NbSeBr3 (P2/c): theory against experiment

Volume: calculated: r²SCAN+rVV10 28.3 Å³/atom; r²SCAN+D4 29.06 Å³/atom; DFT-r2SCAN 30.53 Å³/atom | lab: 28.31 Å³/atom (293 K, diffraction)